Cr1 O6 Sr2 W1 (Fm-3m, no. 225)
functional: PBEsol
calculated band gap Eg: 0.0 eV

Co1 Si1 V1 (F-43m, no. 216), +1% uniaxial strain along [001]
functional: revPBE
calculated band gap Eg: 0.5 eV

F4 Nb1 S2 Ta1 (P4/mmm, no. 123), -3% uniaxial strain along [100]
functional: revPBE
calculated band gap Eg: 0.0 eV

Co1 Pt2 Ru1 Si8 (P2/m, no. 10)
functional: revPBE
calculated band gap Eg: 0.0 eV

Al2AsSb (P3m1)
functional: PBE0
calculated band gap Eg: 1.6 eV

Re2 S1 Se3 (P3m1, no. 156), on the lattice of W2SSe3
functional: rev-vdW-DF2
calculated band gap Eg: 0.0 eV

S2 Se4 Sn3, 2D sheet, -1% uniaxial strain in its plane, at right angles to a shortest lattice vector
functional: PBE
calculated band gap Eg: 1.0 eV

Co5 Ru1 Ta1 Ti1 (Pmm2, no. 25), -1% biaxial strain in the (100) plane
functional: r2SCAN
calculated band gap Eg: 0.0 eV

Ca1 Na3 Se4 Y1 (P-43m, no. 215)
functional: HSE06@PBE
calculated band gap Eg: 3.4 eV

O2 Sn1 (P4_2/nmc, no. 137), on the lattice of TiO2
functional: PBE
calculated band gap Eg: 1.7 eV
experiment: unstrained O2 Sn1 (phase not stated): band gap = 3.6 eV (bulk, approximate)

WC-type NbN (P-6m2, no. 187), -4.5% biaxial strain in the (0001) plane, other dimensions held
functional: PBE
calculated band gap Eg: 0.0 eV
experiment: unstrained NbN (δ, cubic, Fm-3m): band gap = 0 eV (a metal, no gap)

HfTiN (Cmmm), -3% biaxial strain in the (010) plane, other dimensions held
functional: PBE
calculated band gap Eg: 0.0 eV

S1 Se3 Sn2 Zn2 (Pm, no. 6), at 2 GPa
functional: PBE0@PBE
calculated band gap Eg: 1.5 eV

antifluorite K2Te, +1.8% shear strain between [001] and [110]
functional: HSE06@PBE
calculated band gap Eg: 2.8 eV

Al3 As2 P1 (Imm2, no. 44)
functional: PBEsol0
calculated band gap Eg: 2.9 eV

Nb1 O8 Ti1 V2 (C2/m, no. 12), +2.4% biaxial strain in the (010) plane, other dimensions held
functional: PBE
calculated band gap Eg: 0.0 eV

Hf1 O6 Si1 Zr1 (P2, no. 3), +4.5% uniaxial strain along [010]
functional: r²SCAN0
calculated band gap Eg: 7.1 eV

S1 Se3 W2, 2D sheet
functional: PBE
calculated band gap Eg: 1.6 eV

Al1 B5 N6 (P31m, no. 157)
functional: PBE
calculated band gap Eg: 5.2 eV

Cd1 S4 Zn3 (P3m1, no. 156), +2.25% shear strain between [0001] and [11-20]
functional: HSE06@PBE
calculated band gap Eg: 2.5 eV
experiment: Cd0.25Zn0.75S (alloy, P63mc): band gap = 3.2 eV (film, optical absorption)

In3 O6 Sc1 (R-3, no. 148)
functional: HSE06
calculated band gap Eg: 3.4 eV

Al2 As1 P1 (R3m, no. 160), +1% biaxial strain in the (0001) plane
functional: PBE
calculated band gap Eg: 1.4 eV

Au2 Ga2 S1 Se3 (P3m1, no. 156)
functional: HSE06
calculated band gap Eg: 0.0 eV

Ga3 In1 Se2 Te2 (P3m1, no. 156)
functional: PBEsol+D3(BJ)
calculated band gap Eg: 0.3 eV